| formula | space group | case | experiment | functional | remark | calculated least direct gap [eV] |
|---|---|---|---|---|---|---|
| Na5Al3F14 | No. 128 | - | - | optB88-vdW | - | 6.84 |
| Cs3Sb2Br9 | No. 164 | - | band gap = 2.36 eV (trigonal) | PBE0 | - | 3.24 |
| PrLuSe3 | Cmcm | - | - | vdW-DF2 | 4f levels left out | 1.09 |
| ZnSnSb2 | I-42d | - | band gap = 0.4 eV (chalcopyrite, 298 K) | HSE06, corrected for spin-orbit coupling | - | 0.24 |
| Cs2CdSn3Se8 | No. 19 | - | band gap = 2.16 eV (orthorhombic) | B3LYP | it relaxed far from the starting structure | 2.63 |
| CdI2-type SnSe2 | - | - | smallest direct gap = 1.62 eV (optical measurement) | B3LYP | it relaxed far from the starting structure | 2.15 |
| perovskite RbCoF3 | - | - | - | r2SCAN+D3 | - | 1.86 |
| monoclinic NiP2 | No. 15 | on the r2SCAN structure | optical gap = 0.73 eV (298 K) | HISS | - | 2.00 |
| γ-CuBr | No. 216 | - | band gap = 3.07 eV (zinc blende, 0 K, direct) | optB88-vdW | - | 0.42 |
| ferrosilite (FeSiO3) | No. 61 | - | - | PBE+U | - | 2.74 |
| NiO | Fm-3m | - | NiO (R-3m): band gap = 3.5 eV (4 K, optical reflectivity) | rev-vdW-DF2 | - | 1.01 |
| zircon-type ErVO4 | - | - | - | r2SCANh | 4f levels left out | 4.25 |
| KSi2P3 | C2/c | - | - | B3LYP | - | 2.33 |
| Tl4CdI6 | No. 128 | - | band gap = 2.8 eV (direct) | r2SCAN0 | - | 3.69 |
| CrF3 | No. 167 | - | - | B3LYP | - | 5.16 |
| cubic perovskite CsCaCl3 | No. 221 | on the r2SCAN+rVV10 structure | - | CAM-B3LYP | - | 9.99 |